First-principles data

compound; symmetry; system; functional; remark; result; experimental value
HfSSe; -; two-dimensional (2D) nanosheet, +2.25% in-plane biaxial strain; LDA; -; electron band mass 0.39 m₀; -
MgZn₃Cd₂O₆; Cm; (100) plane strained biaxially by -2%; PW91; -; average volume per atom 13.5 A^3/atom; -
W3MoTe8; Pm; at 2 GPa; LDA; -; DOS within ~0.4 eV of EF 0.322 states/eV per atom; -
Sr₂N; R-3m; -; PBEsol; -; "length of lattice vector a 3.790 Å; unit-cell edge length c 20.67 Å; D_calc 3.665 g/cm^3; average nearest-neighbour interatomic distance 2.576 Å; minimum first-shell coordination distance d_min of Sr 2.576 Å; distance from Sr to its farthest first-shell neighbor 2.576 Å"; a = 3.85 Å, density 3.547 g/cm³ (X-ray)
SrSnO₃; P4/mbm; (001) plane strained biaxially by -2.25%; PBE; -; strain component in the direction normal to (001) 1.702 %; -
Si₅C; P3m1; constrained to the Ge₅C lattice; PBE; -; calculated band gap 0.00 eV; -
Zr₉Cr₄Fe; P6₃/mmc; -; PBE; -; ΔEf 0.02 eV atom⁻¹; -
simple cubic Sn; -; -; WC; doubtful; mean magnitude of the group velocity on the Fermi surface 13.49 10⁵ m/s; -
Rb₂PtH₄; I4/mmm; constrained to the K₂PtH₄ lattice; PBEsol; -; "C33 46.85 GPa; C44 9.20 GPa; Poisson's ratio (Hill) 0.395; vL (polycrystal) 2.704 km s⁻¹; aggregate shear-wave velocity VS 1.127 km s⁻¹; elastic Debye temperature θD 146.0 K"; -
CsCl-type CaTl; Pm-3m; +3.38% shear strain between [001] and [110]; LDA; -; "DOS within ~0.2 eV of EF 0.473 states/eV per atom; mean magnitude of the group velocity on the Fermi surface 8.974 10⁵ m/s; total energy per atom referenced to zero strain 3.669 meV atom⁻¹; shear stress 1.309 GPa"; -
AgHfS₂; R3m; -; PBE; -; "D_calc 7.484 g/cm^3; average nearest-neighbour interatomic distance 2.626 Å; length of lattice vector a 3.578 Å; unit-cell edge length c 21.04 Å; Hf-site bond length averaged over the 6 nearest neighbours 2.579 Å"; -
MgCdTe2; P-4m2; -; r²SCAN+rVV10; -; relative total energy (R3m phase taken as zero) 0.56 meV atom⁻¹; -